zinc-blende Si0.5Ge0.5 ([001]–[110] shear strain: +4.5%) was studied in r2SCAN, where its theoretical smallest direct gap equals 1.651 eV.
Within HSE06+D3, YSeI (Pmmn, no. 59) (-3% (001) biaxial strain, out-of-plane dimension fixed) is found to have a theoretical smallest direct gap of 2.873 eV, an elastic strain energy of 19.19 meV/atom and an average in-plane stress (σxx + σyy)/2 (tensile > 0) of -2.971 GPa.
Within HSEsol, CaCu2SiSe4 (I-42m, no. 121) is found to have a theoretical smallest direct gap of 2.493 eV, a hole effective mass mh* harmonically averaged over directions of 0.625 mₑ, a G_VRH of 13.29 GPa, a VRH-averaged elastic modulus E of 36.88 GPa, an elastic stiffness coefficient c11 of 93.53 GPa and an elastic stiffness coefficient c12 of 63.59 GPa.
Within r²SCAN+D3(BJ), lithium niobate-type MgTiO3 is found to have a theoretical smallest direct gap of 4.071 eV. When MgTiO3 (geikielite, R-3) is measured, the band gap is 3.7 eV.
Within r²SCAN+D3(BJ), 3R-MoSe2 (R3m) (+1.5% uniaxial strain along [1-100], other dimensions held) is found to have a theoretical smallest direct gap of 1.478 eV. Experiment gives unstrained MoSe2 (P63/mmc) a smallest direct gap of 1.55 eV (single crystal, 300 K, A exciton transition energy, exciton binding not added, piezoreflectance).
Within DD-r²SCANH, GeBi4Te7 (P-3m1, no. 164) (under uniaxial strain of -2.4% in the [11-20] direction, other dimensions fixed) is found to have a theoretical smallest direct gap of 0.772 eV. Experiment gives unstrained GeBi4Te7 (P-3m1) a band gap of 0.21 eV (powder, temperature dependence of resistivity in the intrinsic region).
trigonal Se (P3121) (-3% biaxial strain in the (0001) plane) was studied in SOGGA, where its theoretical smallest direct gap equals 0.663 eV. As measured, unstrained Se (P3221) has a smallest direct gap of 1.95 eV (at an unstated temperature).
Within B3PW91, stannite Cu2ZnGeSe4 is found to have a theoretical smallest direct gap of 1.108 eV. In the lab, Cu2ZnGeSe4 (I-4) shows a band gap of 1.38 eV (powder, diffuse reflectance).
Within HSE12s, AlBNP (P3m1) is found to have a theoretical smallest direct gap of 2.243 eV.
In2GaF5 (I4mm, no. 107) (under uniaxial strain of -1% in the [110] direction) was studied in HSE06, where its theoretical smallest direct gap equals 3.491 eV.
Within DD-r²SCANH, Sr3Bi2Se6 (R-3m, no. 166) is found to have a theoretical smallest direct gap of 1.486 eV.
Within HSE06, InGa2B2As5 (R3m, no. 160) is found to have a theoretical smallest direct gap of 0.218 eV.